BMg₃N₃ [P4/mmm], +3% biaxial strain in the (001) plane by rMS-RPBEl -> average volume per atom 11.6 Å³ per atom; vs experiment: unstrained BMg3N3 (P63/mmc): volume 12.46 Å³/atom (diffraction)
HgLi₂Se₄Si [I4̄2m] by rMS-RPBEl -> average volume per atom 25.0 Å³ per atom
Au₂Cs₃P₂Rb [Pm] by r2SCAN -> average volume per atom 34.3 Å³ per atom
BrF₂Rb [R3̄m], -1.5% biaxial strain in the (0001) plane by HSE06 -> average volume per atom 27.5 Å³ per atom
FOSb [P2₁] by HSE06+D3(BJ) -> average volume per atom 15.5 Å³ per atom; vs experiment: FOSb (Pnma): volume 16.62 Å³/atom (diffraction)
SrPtTeO6 [P312], -4.5% biaxial strain in the (0001) plane by PBEsol -> average volume per atom 13.6 Å³ per atom
AlGaIn₂Se₆ [P1] by r2SCAN -> average volume per atom 27.5 Å³ per atom
GaInN₃Sc [P2/m] by PBEsol -> average volume per atom 11.1 Å³ per atom
AlTa₂V₃ [R3̄m] by PET-OMat-S (machine-learned potential) -> average volume per atom 15.3 Å³ per atom
BaInSr₂ [P4mm] by MS1 -> average volume per atom 47.8 Å³ per atom
AlLi₂ [Cmcm] by PBEsol -> average volume per atom 16.1 Å³ per atom
AlGaP₂ [R3m], at 6 GPa by WC -> average volume per atom 19.3 Å³ per atom
Sr2NiCuSb2 [P-6m2], -1.2% biaxial strain in the (0001) plane by MACE-MPA-0 (machine-learned potential) -> average volume per atom 25.6 Å³ per atom
rhombohedral GaLaO₃ [R3̄c], +1.2% biaxial strain in the (0001) plane by r2SCAN -> average volume per atom 12.0 Å³ per atom; vs experiment: unstrained GaLaO3 (R-3c): volume 11.91 Å³/atom (diffraction)
Al₃Cu₂La [P6/mmm] by PET-OMAD-S (machine-learned potential) -> average volume per atom 17.2 Å³ per atom
BiGa₂LaO₆ [Imm2] by SevenNet-0+D3(BJ) (machine-learned potential) -> average volume per atom 11.9 Å³ per atom